[r2SCAN meta-GGA] Pt-Cu compound Pt₂Cu [P6₃/mmc]: volume = 14 Å³ per atom
[DSH] CdMg2S2O [Cm]: calculated band gap = 2.5 eV
[TASK] H₃Nb₂Se₆Ta [Cm] (remark: doubtful): mean electron effective mass = 0.82 electron masses
[SOGGA] magnesium beryllium selenide Mg₃BeSe₄ [P4̄3m]: mean electron effective mass = 0.19 electron masses
[HSE06 hybrid DFT] Ni-Cu compound Ni₇Cu [Fm3̄m], lattice parameters set to Pd₇Cu values (remark: without LO-TO splitting): highest zone-center phonon frequency = 147 cm⁻¹
[MACE-MPA-0 (machine-learned potential)] rubidium potassium lanthanum chloride RbK₂LaCl₆ [R3]: shear modulus (Hill average) = 4.05 GPa, Young's modulus (Hill average) = 10.91 GPa, elastic constant C11 = 20.80 GPa, elastic constant C12 = 12.83 GPa, elastic constant C13 = 9.08 GPa, elastic constant C33 = 11.99 GPa
[rVV10] F₂HfO₆P₂ [P3̄m1]: elastic constant C33 = 18.11 GPa, elastic constant C44 = 26.91 GPa, Poisson's ratio (Hill average) = 0.192
[GGA-PBEsol] ClMgS₂Sb [C2/m]: static dielectric constant = 22
[PET-OMAD-S (machine-learned potential)] Mo3WO12 [P1]: volume = 13 Å³ per atom
[SCAN+rVV10] LaInO3 [R-3c]: volume = 14 Å³ per atom [experiment: LaInO3 (Pnma): volume = 13.97 Å³/atom (295 K, diffraction)]
[PET-OMat-S (machine-learned potential)] lithium lutetium sulfide LiLuS₂ [R3̄m]: shear modulus (Hill average) = 31.49 GPa, Young's modulus (Hill average) = 78.40 GPa, elastic constant C11 = 122.0 GPa, elastic constant C12 = 31.68 GPa, elastic constant C13 = 21.34 GPa, elastic constant C33 = 80.10 GPa
[PET-OMat-S (machine-learned potential)] rocksalt indium phosphide [Fm3̄m], [111] axis strained uniaxially by -2.25% (remark: without LO-TO splitting): highest zone-center phonon frequency = 142 cm⁻¹ [experiment: unstrained InP (zincblende, F-43m): highest zone-centre phonon = 308.2 cm⁻¹ (4.2 K, quoted from earlier work)]